First-principles data

AlIn3N4 [Pm], ε_biax = -3% in the (001) plane / HSE06@PBE / calculated E_g^dir: 1.398 eV
HfS8Sn3, atomically thin sheet, isotropic in-plane strain of -1% / PBEsol / valence band maximum below the vacuum level: 6.66 eV
CoMnNiW [Fmmm], ε_biax = -0.75% in the (001) plane / PET-OMAD-S (machine-learned potential) / strain energy E_s: 2.318 meV/atom / average in-plane normal stress (+ tensile, − compressive): -4.341 GPa
Al2LaO6Sc [P21/c], cell parameters taken from LuScAl2O6 / PBE / mean NN distance: 1.859 Å / avg. NN distance at the La site (4 neighbors): 2.342 Å
Hf2O8SiTi [Cmm2], ε_biax = -1% in the (100) plane / PBE / strain energy E_s: 4.064 meV/atom / average in-plane normal stress (+ tensile, − compressive): -5.932 GPa
AlGa2InSb4 [R3m], uniaxial strain ε = -1.5% along [0001] / SevenNet-0 (machine-learned potential) / volume per atom: 31.5 Å^3/atom
CoGeNiSi [Pm] / PBE (remark: doubtful: it includes the strain energy of another functional's geometry) / ΔH_f: -0.36 eV per atom
CdHg2Te4Zn [P-42m] / PBEsol / lowest zone-center optical phonon frequency (negative if imaginary): 18.53 cm-1
zinc metavanadate [C2] / PBE / hole eff. mass (directional harmonic avg.): 2.370 m_0
Cl8Hf3Na2 [R-3m] / PBEsol / volume per atom: 21.2 Å^3/atom
AlGa5N6 [Cm] / SCAN / calculated E_g^dir: 2.548 eV
Au2Mn [I4/mmm], P = 15 GPa / LDA / net spin moment: 1.29 μB per atom; vs experiment: Au2Mn (I4/mmm) at ambient pressure: saturation moment per atom 1.16 μB (in a saturating field, field-induced ferromagnetic state, above 20 kOe)
Ta2O5 [Pbam] / HSE06@PBE / calculated bandgap: 4.83 eV; vs experiment: Ta2O5 (phase not stated): band gap 4.2 eV (300 K)
MnB2 [P6/mmm], +2.25% shear strain between [11-20] and [0001] / MACE-MPA-0 (machine-learned potential) (remark: not the ground state) / strain energy E_s: 2.168 meV/atom / τ_shear: 4.313 GPa
lithium niobate [P21/c], uniaxial strain ε = +3% along [010] / PBEsol / volume per atom: 12.0 Å^3/atom; vs experiment: unstrained LiNbO3 (R3c): volume 10.63 Å³/atom (293 K, diffraction)
S4TaW, atomically thin sheet, isotropic in-plane strain of +3.6% / r2SCAN / lowest zone-center optical phonon frequency (negative if imaginary): 112.5 cm-1
cadmium pyroborate [P-1], ε_biax = +0.5% in the (010) plane / PET-OMAD-S (machine-learned potential) / strain energy E_s: 0.286 meV/atom / average in-plane normal stress (+ tensile, − compressive): 0.777 GPa
S5Se3W4 [Pm], ε_biax = +2% in the (001) plane / GFN1-xTB (tight binding) (remark: doubtful: it relaxed to a cell whose proportions differ from the given one's by over 8%) / hole eff. mass (directional harmonic avg.): 0.624 m_0 / strain energy E_s: 9.468 meV/atom / average in-plane normal stress (+ tensile, − compressive): 4.151 GPa
zirconium molybdate, atomically thin sheet / PBEsol / calculated bandgap: 3.28 eV
Y2Sc5AlN8 [P4/mmm] / PBEsol / ΔH_f: -1.80 eV per atom
Si4W3Zr [Pmm2], uniaxial strain ε = +0.5% along [010] / PET-OMAD-S (machine-learned potential) / volume per atom: 15.5 Å^3/atom
B2 RuAl [Pm-3m] / PBE / average DOS within approximately ±0.2 eV of the Fermi level: 0.821 states/eV per atom / average electron speed at the Fermi level: 5.419 10⁵ m/s / modulus of rigidity (Hill average): 105.9 GPa / Young's modulus E in the Hill approximation: 269.9 GPa / elastic stiffness c11: 311.8 GPa / elastic stiffness c12: 143.6 GPa; vs experiment: shear modulus 106 GPa (polycrystal, experimental column of Table 8), Young's modulus 271 GPa (polycrystal, experimental column of Table 8)
IrNi2RuSi8 [P4/mmm] / PET-OMat-S (machine-learned potential) / modulus of rigidity (Hill average): 44.67 GPa / Young's modulus E in the Hill approximation: 122.2 GPa / elastic stiffness c11: 188.8 GPa / elastic stiffness c12: 129.5 GPa / elastic stiffness c13: 134.1 GPa / elastic stiffness c33: 209.0 GPa
Ca2O6TiZr [P4/mmm] / PBE+U (remark: doubtful) / hole eff. mass (directional harmonic avg.): 1.429 m_0
C3Si2W [P3m1] / PBEsol / ρ_calc: 6.888 g cm⁻³ / mean NN distance: 1.917 Å / lattice parameter along the a axis: 3.089 Å / c lattice constant: 16.10 Å / avg. NN distance at the W site (4 neighbors): 2.035 Å
CaS3V [P4mm], in the ferromagnetic phase / LDA / highest spin moment of any atom: 1.174 μB
Zr4GeP7 [Pm] / LDA (remark: doubtful: it includes the strain energy of another functional's geometry) / ΔH_f: -1.07 eV per atom
CLiNS [P63mc] / PBE / bulk modulus K: 15 GPa
BiNb2PS4 [P-3m1] / PET-OMAD-S (machine-learned potential) / volume per atom: 19.5 Å^3/atom
L10 PdPt, (001) biaxial strain, ε_∥ = -1.5%, ε_⊥ = 0 / PBE / average DOS within approximately ±0.2 eV of the Fermi level: 1.719 states/eV per atom
LaLuTa2O8 [C2], -3.6% biaxial strain in the (100) plane, other dimensions held / MACE-MPA-0 (machine-learned potential) / strain energy E_s: 38.85 meV/atom / average in-plane normal stress (+ tensile, − compressive): -14.68 GPa
CrFe4 [C2/m], uniaxial strain ε = +3.6% along [001] / MEAM (force field) / strain energy E_s: 12.06 meV/atom / uniaxial stress (tension positive): 8.756 GPa